crystal & space group & system & observed & theory & remark & result \\
\hline
Cu3Ti2 & No. 129 & under biaxial strain of +3.6% in the (001) plane & unstrained Cu3Ti2 (P4/nmm): volume 13.67 Å³/atom (diffraction) & HSE06 & - & average volume per atom 14.3 A^3/atom \\
Zn8Ag2AuCu3 & No. 6 & at a pressure of 2.5 GPa & - & PET-MAD-S 1.6 (machine-learned potential) & doubtful: the cell's symmetry or starting geometry may have kept it from a lower structure & average volume per atom 14.2 A^3/atom \\
Ru3V5 & No. 123 & under biaxial strain of +2.25% in the (001) plane, other dimensions fixed & - & r²SCAN+SOC & - & density of states within about 0.2 eV of the Fermi energy 1.110 states/eV per atom; E(ε) − E(0) 23.56 meV/atom; average in-plane stress (tensile positive) 12.09 GPa \\
Br & No. 64 & - & - & rev-vdW-DF2 & - & computed Eg^dir 1.293 eV \\
Ag3V & No. 194 & - & - & r²SCAN & - & ρ 9.056 g/cc; average distance from each atom to its closest neighbor 2.871 angstrom; a 5.827 angstrom; unit cell dimension c 4.671 angstrom; average Ag-site bond length (12 nearest neighbors) 2.897 angstrom \\
Cs2HAuCl6 & No. 139 & - & - & r²SCAN & - & average volume per atom 28.9 A^3/atom \\
wurtzite MgTe & P63mc & -4.5% uniaxial strain along [11-20] & - & PBEsol & - & me* 0.17 m0 \\
TaRbCs2S2Se2 & No. 35 & - & - & HSE06 & - & energy relative to the ordered Fmm2 structure -7.928 meV/atom \\
ordered In0.75Ga0.25As & No. 139 & under biaxial strain of +0.8% in the (001) plane & - & r²SCAN & - & density of states within about 0.2 eV of the Fermi energy 0.544 states/eV per atom; E(ε) − E(0) 1.458 meV/atom; average in-plane stress (tensile positive) 1.302 GPa \\
Ti3AlC2 & P63/mmc & -2% biaxial strain in the (11-20) plane & - & PBEsol & - & density of states within about 0.4 eV of the Fermi energy 0.315 states/eV per atom; E(ε) − E(0) 12.28 meV/atom; average in-plane stress (tensile positive) -8.175 GPa \\
Mo13Nb3 & No. 38 & under biaxial strain of -1.6% in the (001) plane & - & r²SCAN & - & first-shell Nb bond distance (max.) 2.778 angstrom; lattice strain Δd/d0 of the (001) planes 1.607 % \\
RbTiPO5 & Pna21 & - & optical gap 3.44 eV (along a, polarized transmission) & DD-r²SCANH & - & computed VBM–CBM gap 6.01 eV \\